DFT results

Q: What does PBEsol give for the sodium manganese oxide NaMnO<sub>2</sub> (P2/c, No. 13) (ε_[001] = +0.75%, uniaxial)?
A: The net magnetization is 0.00 μ_B/atom.

Q: What does EAM (force field) give for the Co-Pd-Pt compound Co<sub>5</sub>PdPt<sub>2</sub> (R3m, No. 160)?
A: The average volume per atom is 12.8 Å³ per atom.

Q: What does r2SCAN give for InTlCl6 (R-3)?
A: The m<sub>e</sub>* is 0.47 m₀.

Task: estimate the rev-vdW-DF2 result for HfV2Se6 (C2/m).
Answer: ΔE<sub>f</sub> -0.88 eV per atom

Task: estimate the MACE-MPA-0 (machine-learned potential) result for the tin lead silicide SnPb<sub>2</sub>Si<sub>13</sub> (P-42m, No. 111) (remark: without LO-TO splitting).
Answer: maximum zone-center phonon frequency (no LO-TO splitting) 408 1/cm

Q: What does r2SCAN give for H<sub>6</sub>InGaN<sub>2</sub>F<sub>6</sub> (Cm, No. 8)?
A: The m<sub>e</sub>* is 0.55 m₀.

Task: estimate the LDA result for the Ru-Ag compound RuAg<sub>7</sub> (I4/mmm, No. 139).
Answer: D(E) averaged from about 0.4 eV below to about 0.4 eV above E<sub>F</sub> 0.738 states/eV per atom and maximum atom-resolved spin moment 0.610 Bohr magnetons

Task: estimate the PBEsol result for FeCoPd6 (P4/mmm).
Answer: single-crystal elastic constant C13 170.6 GPa, single-crystal elastic constant C33 257.9 GPa, single-crystal elastic constant C44 105.5 GPa, maximum atom-resolved spin moment 3.196 Bohr magnetons, MAE (positive for easy axis) -0.046 meV/atom and magnetocrystalline anisotropy energy per unit volume (positive values favor an easy axis) -0.527 MJ/m³

Q: What does PBEsol+DMFT give for the Fe-Ni compound FeNi<sub>5</sub> (Cmmm, No. 65)?
A: The maximum PM-phase persistent d-shell moment is 2.481 Bohr magnetons and the maximum equal-time d-shell moment is 2.721 Bohr magnetons.

Q: What does r2SCAN give for the barium scandium aluminum oxide Ba<sub>3</sub>ScAlO<sub>6</sub> (Cmmm, No. 65)?
A: The ΔE<sub>f</sub> is -3.23 eV per atom.

Q: What does PBEsol give for the Hf-Ru-Ni compound Hf<sub>2</sub>Ru<sub>3</sub>Ni<sub>4</sub> (C2/m, No. 12)?
A: The average distance from the Ru site to its 8 nearest neighbors is 2.496 angstrom.

Q: What does HSE06 give for the indium gallium aluminum phosphide In<sub>3</sub>GaAl<sub>3</sub>P<sub>7</sub> (R3m, No. 160) (biaxially strained by +2% in the (0001) plane, cell otherwise fixed)?
A: The theoretical VBM–CBM gap is 1.83 eV.

Task: estimate the PBEsol result for the hafnium chromium nitride Hf<sub>5</sub>CrN<sub>6</sub> (C2/m, No. 12) (remark: not the ground state).
Answer: polycrystalline longitudinal elastic wave velocity v<sub>l</sub> 6.110 km/s, transverse elastic wave velocity in the polycrystal 3.472 km/s and θ<sub>D</sub> from elastic constants 516.7 K

Q: What does PBEsol give for the Lu-Fe-Ga compound LuFeGa<sub>5</sub> (P4/mmm, No. 123)?
A: The average volume per atom is 16.2 Å³ per atom.

Task: estimate the HSE06 result for the Nb-W compound Nb<sub>5</sub>W<sub>2</sub> (R-3m, No. 166).
Answer: average volume per atom 17.1 Å³ per atom

Task: estimate the r2SCAN result for Ge<sub>2</sub>N<sub>2</sub>O (Cmc2<sub>1</sub>, No. 36) (sheared by +1.12% between the [100] and [010] axes).
Answer: m<sub>h</sub>* (harmonic average over directions) 1.396 m₀, ΔE vs. the undeformed cell 0.182 meV/atom and shearing stress 0.509 GPa

Task: estimate the PBEsol result for the Hf-Pt-Cu-In compound HfPtCuIn (F-43m, No. 216).
Answer: D(E) averaged from about 0.2 eV below to about 0.2 eV above E<sub>F</sub> 0.365 states/eV per atom, average v<sub>F</sub> 4.719 10⁵ m/s, Hill-averaged shear modulus G<sub>H</sub> 40.39 GPa, modulus of elasticity (Hill average) 112.1 GPa, single-crystal elastic constant C11 184.2 GPa and single-crystal elastic constant C12 157.9 GPa

Task: estimate the Stillinger-Weber (force field) result for the mercury zinc telluride HgZn<sub>2</sub>Te<sub>3</sub> (Imm2, No. 44) (remark: without LO-TO splitting).
Answer: maximum zone-center phonon frequency (no LO-TO splitting) 271 1/cm

Task: estimate the PBEsol result for Cs<sub>3</sub>RhClF<sub>5</sub> (Cm, No. 8).
Answer: average volume per atom 26.9 Å³ per atom

Task: estimate the r2SCAN result for pyrochlore Y<sub>2</sub>Mo<sub>2</sub>O<sub>7</sub> (under biaxial strain of +2% in the (001) plane) (remark: doubtful).
Answer: ΔE vs. the undeformed cell 10.24 meV/atom

Q: What does PET-MAD-S 1.6 (machine-learned potential) give for the magnesium cadmium selenide MgCdSe<sub>2</sub> (P-6m2, No. 187)?
A: The Hill-averaged shear modulus G<sub>H</sub> is 14.98 GPa, the modulus of elasticity (Hill average) is 41.03 GPa, the single-crystal elastic constant C11 is 75.17 GPa, the single-crystal elastic constant C12 is 60.54 GPa, the single-crystal elastic constant C13 is 33.12 GPa and the single-crystal elastic constant C33 is 73.71 GPa.

Task: estimate the HSE06 result for tetragonal rutile SnO<sub>2</sub> (sheared by +0.75% between the [110] and [001] axes) (remark: doubtful: two programs disagree under PBEsol).
Answer: theoretical VBM–CBM gap 2.90 eV
Experimentally, unstrained SnO2 (rutile, P42/mnm) has a band gap of 3.8 eV (powder, UV-vis-NIR diffuse reflectance).

Task: estimate the rVV10 result for In4Te2SeS (R3m).
Answer: average volume per atom 32.8 Å³ per atom

Task: estimate the LDA result for ZrAg5 (P4/mmm).
Answer: ΔE<sub>f</sub> -0.03 eV per atom